crystal  space group  system  theory  result  measured
SrAgSCl  P4/nmm, tetragonal  under uniaxial strain of +2.4% in the [001] direction, other dimensions fixed  PBEsol  minimum optical phonon frequency ω_min at the Γ point (imaginary modes negative) 39.45 cm-1  -
Co2AgAl  Fmmm  -  r2SCAN  computed E_gap 0.0 eV  -
ordered Sr0.5Ca0.5GeSe2  P2/m, monoclinic  under biaxial strain of +2.4% in the (001) plane  r2SCAN+rVV10  average volume per atom 26 Å3/atom  -
CuAuZnGeS4  I-4, tetragonal  -  OFR2  harmonic average of the effective mass of holes over crystal directions 0.240 m_e  -
ordered HfS1.5Se0.5  P-3m1, trigonal  -  optB88-vdW  computed E_gap 0.8 eV  -
akimotoite (MgSiO3)  -  -  PET-OMAD-S (machine-learned potential)  stiffness matrix element C44 103.3 GPa; Poisson's ratio (Hill) 0.238; polycrystalline longitudinal sound velocity 9.816 km/s; transverse elastic wave velocity in the polycrystal 5.754 km/s; θ_D from elastic constants 918.3 K  C44 104 GPa (single crystal, Brillouin spectroscopy at room conditions), Poisson's ratio 0.24 (akimotoite), longitudinal speed of sound 10.11 km/s (ilmenite, 298 K, VRH aggregate from single-crystal moduli), transverse speed of sound 5.9 km/s (ilmenite, 298 K, VRH aggregate from single-crystal moduli), Debye temperature 943 K (ilmenite, from elastic constants, from room-temperature mean sound velocity)
InGeP  Cm, monoclinic  -  PBEsol  computed E_gap 0.0 eV  -
TaNi2Sn  Fm-3m, cubic  -  PET-OMat-S (machine-learned potential)  polycrystalline longitudinal sound velocity 4.395 km/s; transverse elastic wave velocity in the polycrystal 1.796 km/s; θ_D from elastic constants 246.4 K  -
Sc3Ni6ZnIn2  Immm, orthorhombic  -  HSE06  formation energy from the elements -0.5 eV atom⁻¹  -
KRb2Ag3Sb2  R-3m, rhombohedral  -  rev-vdW-DF2  electron effective mass m* 0.31 m_e  -
BeZn4Se3Te2  Imm2, orthorhombic  uniaxially strained by -1% along [010]  HSE06  computed E_gap 2.3 eV  -
InGa3N3As  Cm  -  PBEsol  formation energy from the elements -0.2 eV atom⁻¹  -
Ge3C  R-3m, rhombohedral  under biaxial strain of +2.4% in the (0001) plane  AM05  DOS within ~0.2 eV of E_F 0.068 states/eV per atom  -
Sr2CuO3  Immm, orthorhombic  (010) plane strained biaxially by +2%, remaining dimensions unchanged  HSE06  minimum optical phonon frequency ω_min at the Γ point (imaginary modes negative) 108.8 cm-1  -
BaPbLu4O8  Amm2, orthorhombic  under biaxial strain of +3% in the (001) plane  r2SCAN  energy difference ΔE with respect to the unstrained lattice 17.55 meV atom⁻¹; average in-plane normal stress (+ tensile, − compressive) 6.140 GPa  -
YCu5Te  P4/mmm, tetragonal  -  PET-OMat-S (machine-learned potential)  minimum optical phonon frequency ω_min at the Γ point (imaginary modes negative) -53.39 cm-1  -